Simulation summary

Formula & Symmetry & System & Method & Remark & Bulk modulus [GPa] & experiment \\
\hline
Cd2SiO4 & Fddd & - & r²SCAN+D4 & - & 133 & bulk modulus = 119.5 GPa (thenardite structure, high-pressure structure refinement) \\
cubic NaClO3 & - & - & AM05 & - & 21 & bulk modulus = 25.6 GPa (298 K, adiabatic) \\
CeRhAs & Pnma, no. 62 & - & PBEsol, Reuss's bound, as under hydrostatic pressure & - & 70 & bulk modulus = 70 GPa (250 K, synchrotron powder XRD in a diamond anvil cell to 2.5 GPa) \\
CdI2-type CoBr2 & - & - & HSE06+D3, Reuss's bound, as under hydrostatic pressure & D3 may have made this false; near a switch in D3 & 25 & bulk modulus = 24.9 GPa \\
diaspore (AlO(OH)) & Pnma, no. 62 & - & rev-vdW-DF2 & - & 153 & bulk modulus = 145.3 GPa (ultrasonics by Haussühl) \\
diamond cubic Si & - & on the r2SCAN structure & AFQMC, under hydrostatic pressure & in a supercell of 8 atoms, carried to the infinite crystal by the RPA & 101 & bulk modulus = 100 GPa (single crystal, 298 K, from single-crystal elastic constants) \\
hcp Lu & - & - & r²SCAN & - & 48 & bulk modulus = 47.6 GPa (hcp, 300 K) \\
rutile SnO2 & P42/mnm, no. 136 & - & PBE+D3 & - & 182 & bulk modulus = 212.3 GPa (rutile) \\
hexagonal HfB2 & - & - & LAK & - & 261 & bulk modulus = 210 GPa (298 K, derived from measured Young's and shear moduli; common value for TiB2, ZrB2 and HfB2) \\
CoP3 & Im-3 & - & r²SCAN & - & 156 & bulk modulus = 152 GPa (skutterudite) \\
delafossite CoPdO2 & R-3m & - & MS2, Reuss's bound, as under hydrostatic pressure & - & 223 & bulk modulus = 224 GPa (delafossite, 3rd-order Birch-Murnaghan fit, high-pressure XRD) \\
FeGe(OH)6 & P1 & - & r²SCAN & - & 84 & FeGe(OH)6 (tetragonal stottite, P42/n): bulk modulus = 78.4 GPa (single crystal, 300 K, high-pressure single-crystal X-ray diffraction) \\